First-principles data

rhombohedral CdHg4S5 [R3m] by Stillinger-Weber (force field) → min. optical phonon freq. at Γ (imag. as negative) 33.76 1/cm
orthorhombic La3NiMnO8 [Cmcm] by r²SCAN → magnetization M 0.00 Bohr magnetons per atom
diamond-cubic silicon, at 1.5 GPa by PBE → volume 20.0 Å3/atom; vs expt.: Si (Fd-3m) at ambient pressure: volume = 20.02 Å³/atom (298 K, diffraction)
hexagonal ZrSiC2 [P63mc] by HSEsol → calculated direct band gap 1.536 eV
hexagonal WReSe2Te2 [P-6m2] by rev-vdW-DF2 → DOS within ~0.2 eV of EF 0.503 states/eV per atom
rock-salt calcium oxide [Fm-3m] by GW (G0W0@PBE) → calculated bandgap energy 5.94 eV; vs expt.: band gap = 6.9 eV (direct, from optical data)
hexagonal ZrSi (zirconium monosilicide) [P63/mmc] by PBEsol → density 4.140 g/cm³, ⟨dNN⟩ 2.625 Å, lattice parameter a 4.588 Å, c-axis lattice parameter 5.250 Å, minimum distance from Zr to any other atom 2.625 Å; vs expt.: ZrSi (orthorhombic): density = 5.66 g/cm³
monoclinic GeSi3O8 [C2], +1.6% uniaxial strain along [010], other dimensions held by r²SCAN → conduction-band effective mass 0.58 m₀
L12 FePt3 [Pm-3m] by revPBE (remark: not the ground state) → DOS within ~0.2 eV of EF 1.014 states/eV per atom, avg. Fermi velocity vF 3.269 10⁵ m/s, degree of spin polarisation around EF -33.86 %, highest spin magnetic moment among all atomic sites 3.363 μB; vs expt.: ordered moment = 3.3 μB (Cu3Au type, for Fe, 0 K, saturation moment)
WC-type niobium nitride [P-6m2], at 3 GPa by PBEsol (remark: doubtful) → basal-plane Drude plasma energy ħω_p 1.823 eV, free-carrier plasma energy in the c direction 1.455 eV; vs expt.: NbN (Fm-3m): plasma energy = 10.6 eV (film, ellipsometry)
antifluorite potassium hexachloroplatinate [Fm-3m] by r²SCAN → volume 26.0 Å3/atom; vs expt.: volume = 25.08 Å³/atom (22 K, diffraction)
trigonal TlGaPAs [P3m1], -1% uniaxial strain along [0001] by PBEsol (remark: doubtful) → DOS within ~0.2 eV of EF 0.042 states/eV per atom